{"compound": "ε-FeSi", "space_group": "P2₁3", "method": "r2SCAN, harmonic", "remark": "the same as without the splitting, since it is a metal in r²SCAN", "top Γ-point phonon frequency ν_max with the long-range dipole-dipole (LO-TO) correction [cm^-1]": 461}
{"compound": "cotunnite (PbCl₂)", "space_group": "Pnma", "method": "MACE-MPA-0 (a learned potential that was trained on PBE), at its own relaxed structure and not DFT's", "formation energy per atom [eV per atom]": -1.15, "experimental value": "formation enthalpy -359 kJ/mol (standard enthalpy quoted from a thermochemical table)"}
{"compound": "NaCrSi2O6", "space_group": "C2/c", "method": "r2SCAN+D4", "isotropic modulus of rigidity [GPa]": 81.1, "Young's modulus (isotropic average) [GPa]": 203, "isotropic Poisson's ratio": 0.250, "C11 [GPa]": 238, "C12 [GPa]": 94.9, "C13 [GPa]": 61.6}
{"compound": "uvarovite garnet Cr₂Ca₃Si₃O₁₂", "method": "r2SCAN+U", "C33 [GPa]": 310, "C44 [GPa]": 86.0, "C66 [GPa]": 86.0, "experimental value": "C44 84 GPa (uvarovite, garnet, single crystal, 298 K)"}